zinc-blende TiC (space group F-43m), (110) surface, 8.3 Å film
functional: HSE06 hybrid DFT
remark: doubtful: the step to a band edge, which was taken from another method's bands, may not hold here
calculated band-gap energy: 0.74 eV

Ge₂BiSbTe₅ (space group Cm, #8), (010) surface plane, 6.2 Å film
functional: DFT (PBE)
avg. NN distance rNN: 2.794 Å
film thickness (nucleus to nucleus): 3.616 Å
closest atom–atom distance: 2.711 Å

PtPdTe₄ (space group P2₁/c, #14)
functional: DFT (PBEsol)
volume per atom: 23.8 Å³ per atom

tetragonal lanthanum dicarbide (space group I4/mmm, #139)
functional: DFT (PBEsol)
E_form: -0.14 eV atom⁻¹
observed: formation enthalpy = -17 kcal/mol (298 K)

titanium dioxide (space group C222₁, #20), H substituting for O (H(O)) (site 3 of 3), 1 in 24
functional: r2SCAN meta-GGA
total magnetic moment per cell: 0.999 μB
highest spin magnetic moment among all atomic sites: 0.154 μB

Li₂MgPb (space group P6₃/mmc, #194), (0001) surface plane, 8.6 Å film
functional: DFT (PBEsol)
remark: doubtful: the k-mesh, or the interpolation on it, may be too coarse
work function: 2.94 eV

TiW₄ (space group C2/m, #12)
functional: r2SCAN meta-GGA
remark: doubtful: it includes the strain energy of another functional's geometry
E_form: -0.05 eV atom⁻¹

MoSSe (space group P-6m2, #187), As substituting for Se (As(Se)), 1 in 8
functional: rVV10
substitution energy E_sub: 1.46 eV

ZrMoN₂ (space group P-6m2, #187), (11-20) surface plane, 6.0 Å film
functional: DFT (PBE)
density of states within about 0.2 eV of the Fermi energy: 0.892 states/eV per atom

cobalt, (111) thin film, about 10 Å thick, with Pt for the outermost Co
functional: DFT (PBEsol)
avg. NN distance rNN: 2.435 Å
vertical height h between the lowest and highest atoms: 8.441 Å
distance from a substituent to the closest unsubstituted atom of the slab: 2.655 Å

rock-salt strontium selenide
functional: PET-OMAD-S+D3(BJ) (machine-learned potential)
volume per atom: 28.5 Å³ per atom
observed: volume = 30.23 Å³/atom (diffraction)

HfZrH₄ (space group Imma, #74), Ta substituting for Zr (Ta(Zr)) (site 2 of 2), 1 in 4
functional: DFT (PBEsol)
substitution energy E_sub: 1.60 eV

LuScTa₂O₈ (space group P2, #3), W substituting for Ta (W(Ta)) (site 1 of 2), 1 in 4
functional: DFT (PBEsol)
substitution energy E_sub: 3.66 eV

AuTl₂ (space group I4/mcm, #140)
functional: DFT (PBE)
length of lattice vector a: 7.482 Å
lattice parameter c: 5.725 Å
observed: a = 7.07, c = 5.55 Å (CuAl2 type (C16), metastable, splat cooled)

Mg₃ZnO₄ (space group Pm-3m, #221), neutral vacant Mg site (Va(Mg)), 32-atom cell
functional: r2SCAN meta-GGA
remark: doubtful: the moment doesn't fit the electron count, so bands are partly filled on this k-mesh
calculated largest spacing between adjacent energy levels near the Fermi level: 3.069 eV
calculated E_LUMO − E_HOMO: 0.000 eV

Ta (space group Im-3m), (110) surface, 11.6 Å film
functional: PET-MAD-S 1.6 (machine-learned potential)
surface formation energy: 2.51 J/m²
observed: Ta (Im-3m): mean surface energy = 2.5 J/m² (solid-vapor, at the melting point)